Computed values

RPBE run on monoclinic TaCl5 [C2/m, no. 12] (remark: it relaxed far from the starting structure) finished: unit-cell edge length a = 21.537 angstrom, unit-cell parameter b = 19.864 angstrom, c-axis lattice parameter = 7.145 angstrom, ∠(a, c) = 91.56 °
r2SCAN0 run on orthorhombic BiPS4 [Ibca, no. 73] finished: unit-cell edge length a = 11.157 angstrom, unit-cell parameter b = 10.641 angstrom, c-axis lattice parameter = 20.029 angstrom; vs experiment: a = 10.601, b = 11.112, c = 19.661 Å (diffraction, on the paper's own axes)
revTPSS run on monoclinic Cu2GeS3 [Cc] finished: unit-cell edge length a = 6.427 angstrom, unit-cell parameter b = 11.233 angstrom, c-axis lattice parameter = 6.458 angstrom, ∠(a, c) = 108.99 °; vs experiment: a = 5.3 Å (on the paper's own axes)
rev-vdW-DF2 run on Heusler Pd2HfAl [Fm-3m, no. 225] finished: unit-cell edge length a = 6.390 angstrom; vs experiment: a = 6.373 Å (polycrystal, powder X-ray diffraction)
revPBE+D3 run on inverse spinel Fe3O4 (remark: D3 may have made this false) finished: unit-cell edge length a = 8.358 angstrom; vs experiment: a = 8.39 Å (spinel, 298 K)
vdW-DF-cx run on hexagonal Zn2Mo3O8 [P6_3mc, no. 186] finished: unit-cell edge length a = 5.758 angstrom, c-axis lattice parameter = 9.923 angstrom; vs experiment: a = 5.784 Å (hexagonal layered Mo3O8 type, powder XRD)
r²SCAN run on rock salt LiBr finished: unit-cell edge length a = 5.483 angstrom; vs experiment: a = 5.49 Å (NaCl structure, x-ray diffraction)
vdW-DF2 run on orthorhombic MgFe2O4 [Imma, no. 74] finished: unit-cell edge length a = 6.015 angstrom, unit-cell parameter b = 6.075 angstrom, c-axis lattice parameter = 8.458 angstrom